DFT results

crystal, symmetry, case, measured, functional, result
Ba3In2O6, I4/mmm, -, volume = 17.29 Å³/atom (diffraction), SevenNet-0+D3(BJ) (machine-learned potential), atomic volume 17.7 Å³ per atom
Hf2N4TiZr, Cmmm, "substitutional O on the N site (O(N)) (next to 4 Hf, 1 Ti and 1 Zr), 25% O", -, DFT-PBEsol, lattice constant a 6.289 Å; b lattice parameter 8.921 Å; lattice parameter c 3.136 Å; average distance from the dopant site to its 6 nearest neighbors 2.286 Å; ΔV/V (per-atom volumes) 0.208 %